LDA gives rhombohedral GeSe (remark: without LO-TO splitting) a top zone-centre optical mode of 143 cm⁻¹. Measurements on GeSe (gamma, hexagonal layered, P63mc) find a highest zone-centre phonon of 269 cm⁻¹ (Raman spectroscopy).
PET-OMAD-S (machine-learned potential) gives TaVSe5 (space group I4mm) (remark: without LO-TO splitting) a top zone-centre optical mode of 309 cm⁻¹.
PBE predicts that tetragonal GeSi4C5 (space group I-4m2) (remark: without LO-TO splitting) has a top zone-centre optical mode of 899 cm⁻¹.
PBE gives tetragonal Au-Zr compound AuZr2 (space group I4/mmm) (remark: without LO-TO splitting) a top zone-centre optical mode of 208 cm⁻¹.
PBE predicts that monoclinic Mg2C2O3Te3 (space group C2) (remark: without LO-TO splitting) has a top zone-centre optical mode of 1665 cm⁻¹.
PET-OMat-S (machine-learned potential) gives orthorhombic HfTiN (hafnium titanium nitride) (space group Pmn21) (remark: without LO-TO splitting) a top zone-centre optical mode of 556 cm⁻¹.
r²SCAN predicts that ScYN2 (space group R-3m) (remark: without LO-TO splitting) has a top zone-centre optical mode of 617 cm⁻¹.
PBE gives monoclinic Li2PbO2 (lithium lead oxide) (space group C2/c) (remark: without LO-TO splitting) a top zone-centre optical mode of 744 cm⁻¹.
PBEsol gives hexagonal CdS (cadmium sulfide) (space group P63mc) (constrained to the CdSe lattice) (remark: without LO-TO splitting) a top zone-centre optical mode of 246 cm⁻¹. Experimentally, CdS (F-43m) has a highest zone-centre phonon of 246 cm⁻¹ (film, 4.1 nm, 100 K, in situ resonant Raman).
r²SCAN predicts that orthorhombic Pb2HfTiO6 (lead hafnium titanium oxide) (space group Pmm2) (remark: without LO-TO splitting) has a top zone-centre optical mode of 729 cm⁻¹.
PBE predicts that trigonal In3PAs2 (space group P3m1) ([0001] axis strained uniaxially by +1%) (remark: without LO-TO splitting) has a top zone-centre optical mode of 289 cm⁻¹.
PET-MAD-S 1.6+D3(BJ) (machine-learned potential) predicts that wurtzite AlSb (space group P63mc) (remark: without LO-TO splitting) has a top zone-centre optical mode of 332 cm⁻¹. Measurements on AlSb (F-43m) find a highest zone-centre phonon of 319 cm⁻¹ (infrared reststrahlen reflectivity).